DFT results

crystal, space group, system, experimental value, functional, remark, result
CdHgTe2, "P4/mmm, no. 123", -0.75% strain applied along the [001] axis, -, DFT-LDA, -, mean lateral strain ε_lat 0.155 %
CdZnSe2, "P3m1, no. 156", -, "CdZnSe2 (alloy, F-43m): band gap 2.1 eV (experimental value quoted from Adachi's 2009 compilation)", PBE0@PBE, -, calculated band gap 2.33 eV
ScV, R-3m, -, -, DFT (PBE), doubtful, ΔEf 0.41 eV/atom
ZnCd2F2Br4, "P4/mmm, no. 123", -, -, DFT (PBEsol), -, maximum phonon frequency at Γ (simulation cell) 526.2 cm^-1; ΔE relative to the I4/mmm configuration -21.65 meV atom⁻¹